First-principles data

We ran DFT (LDA) on a neutral missing Zn atom (site 3 of 3) in Mg2CdZn3S6 [#156] (36-atom cell, from the pure elements) and found that its formation energy E_f is 4.3 eV. Experiment gives GaP (F-43m) a volume of 20.24 Å³/atom (diffraction). When gallium(III) phosphide is calculated with PET-OMat-S+D3(BJ) (machine-learned potential), the volume per atom is 20 Å^3/atom.